Computed values

Within r²SCAN, PrNiSb2 (space group P4/nmm, no. 129) is found to have an interband contribution to ε2 at 3 eV of 10 and an interband contribution to ε2 at 5 eV of 9.2.

LaNiO3 (space group Imma) was studied in HSE, where its calculated band gap equals 0.00 eV. Experiment gives LaNiO3 (R-3c) a band gap of 0 eV (a metal, no gap).

Within r2SCAN+U, Sr2FeTiO6 (space group Fm-3m, no. 225) is found to have a wavelength of the reflectance dip of 640 nm and a reflectivity at the dip wavelength of 6 %.

Mg5PdAl (space group P4/mmm, no. 123) was studied in r²SCAN, where its electron occupation of the 4d subshell per palladium atom equals 9.7, its centroid of the occupied Pd 4d PDOS (EF = 0) equals -3.38 eV, its electron occupation of the 3p subshell per aluminum atom equals 3.7 and its centroid of the occupied Al 3p PDOS (EF = 0) equals -2.12 eV.

Within r2SCAN+rVV10, CoS6F2 (space group P-1, no. 2) is found to have a shear modulus of elasticity of 13.5 GPa, a modulus of elasticity in tension of 34.1 GPa, a Poisson's ratio σ of 0.26, a calculated density of 2.98 g/cc, a B of 20.6 GPa and a universal anisotropy index A^U of 4.1.

PdPt3Ag2 (space group P-3m1, no. 164) was studied in r²SCAN, where its mean Bader basin volume V_Bader of Pd equals 14.4 Å³, its mean Bader basin volume V_Bader of Pt equals 16.9 Å³ and its mean Bader basin volume V_Bader of Ag equals 14.6 Å³.

Ca3Mg2In (space group Cmmm, no. 65) was studied in r²SCAN, where its shortest Ca–In bond length equals 3.31 Å and its shortest Ca–Mg bond length equals 3.39 Å.

Mg30TiVO32 (space group P4/mmm, no. 123) was studied in r2SCAN+U shifted to the HSE06 gap, where its ordinary refractive index at 589 nm equals 1.76 and its index of refraction for c-polarized light (589 nm) equals 1.78.